Calculated properties

## monoclinic ordered In0.6Ga0.4 (#12)
MACE-MPA-0 (machine-learned potential) results
remark: doubtful; without LO-TO splitting
ω_max(Γ): 116 1/cm

## CuYS2 (I-42d)
PET-MAD-S 1.6 (machine-learned potential) results
remark: without LO-TO splitting
ω_max(Γ): 320 1/cm

## SrLa2HfO6 (P21/c)
MACE-MPA-0 (machine-learned potential) results
remark: without LO-TO splitting
ω_max(Γ): 634 1/cm

## cubic Ni-Pd compound Ni3Pd (#225)
PET-OMat-S (machine-learned potential) results
remark: without LO-TO splitting
ω_max(Γ): 229 1/cm

## B2 AlSc, -0.5% biaxial strain in the (001) plane
MACE-MPA-0 (machine-learned potential) results
remark: without LO-TO splitting
ω_max(Γ): 281 1/cm

## trigonal lead cadmium selenide (PbCdSe2) (#156)
MACE-MPA-0 (machine-learned potential) results
remark: without LO-TO splitting
ω_max(Γ): 154 1/cm

## Hf2ZrSnO8 (Pmm2)
MACE-MPA-0 (machine-learned potential) results
remark: without LO-TO splitting
ω_max(Γ): 695 1/cm

## rhombohedral strontium aluminum hafnium oxide (SrAl2HfO6) (#155)
MACE-MPA-0 (machine-learned potential) results
remark: without LO-TO splitting
ω_max(Γ): 776 1/cm

## GeSnS2Se2, sheet, -1.2% biaxial strain in its plane
PET-OMAD-S (machine-learned potential) results
remark: without LO-TO splitting
ω_max(Γ): 347 1/cm

## zinc-blende CdTe (F-43m), +1% uniaxial strain along [001]
DFT-LDA results
remark: without LO-TO splitting
ω_max(Γ): 154 1/cm
measured: unstrained CdTe (F-43m): highest zone-centre phonon = 141 cm⁻¹ (Raman scattering)

## MoSi2-type AlAu2, on the lattice of MnAu2
DFT (PBEsol) results
remark: without LO-TO splitting
ω_max(Γ): 203 1/cm

## tetragonal magnesium oxide (MgO) (#136), on the lattice of ZnO
PET-OMat-S (machine-learned potential) results
remark: without LO-TO splitting
ω_max(Γ): 591 1/cm
measured: unstrained MgO (rocksalt, Fm-3m): highest zone-centre phonon = 396 cm⁻¹ (single crystal, 300 K, infrared spectroscopic ellipsometry)

## trigonal ordered SnS1.25Se0.75 (#156)
PET-OMat-S+D3(BJ) (machine-learned potential) results
remark: without LO-TO splitting
ω_max(Γ): 337 1/cm

## titanium nitride (TiN), +2.4% biaxial strain in the (001) plane
SevenNet-l3i5 (machine-learned potential) results
remark: without LO-TO splitting
ω_max(Γ): 522 1/cm

## orthorhombic Ti-Ta-Mo compound TiTaMo2 (#44)
EAM (force field) results
remark: without LO-TO splitting
ω_max(Γ): 280 1/cm

## rhombohedral Na-Zn-Ga compound Na6ZnGa2 (#166)
DFT (PBE) results
remark: without LO-TO splitting
ω_max(Γ): 229 1/cm

## trigonal Al2As2GaP (#156), +0.75% biaxial strain in the (0001) plane
DFT (PBE) results
remark: without LO-TO splitting
ω_max(Γ): 417 1/cm

## tetragonal Nb-Ni-Cu-Al compound NbNiCuAl (#99)
DFT (PBE) results
remark: without LO-TO splitting
ω_max(Γ): 296 1/cm

## tetragonal ordered In0.5Ga0.5As (#115), on the lattice of InGaSb2
DFT-LDA results
remark: without LO-TO splitting
ω_max(Γ): 187 1/cm

## tetragonal strontium silver silicide (SrAg2Si2) (#139), +3% biaxial strain in the (001) plane
DFT (r2SCAN) results
remark: without LO-TO splitting
ω_max(Γ): 400 1/cm

## orthorhombic rubidium palladium telluride (Rb2PdTe2) (#71), +3% biaxial strain in the (001) plane
PET-OMat-S (machine-learned potential) results
remark: without LO-TO splitting
ω_max(Γ): 175 1/cm

## VIr2TaO8 (Cmm2)
SevenNet-0 (machine-learned potential) results
remark: without LO-TO splitting
ω_max(Γ): 680 1/cm

## tetragonal ordered Cd0.5Zn0.5Te (#115), -1.2% biaxial strain in the (110) plane
DFT (PBEsol) results
remark: without LO-TO splitting
ω_max(Γ): 175 1/cm

## tetragonal indium lithium oxide (InLiO) (#123), +0.8% biaxial strain in the (110) plane
PET-MAD-S 1.6 (machine-learned potential) results
remark: without LO-TO splitting
ω_max(Γ): 364 1/cm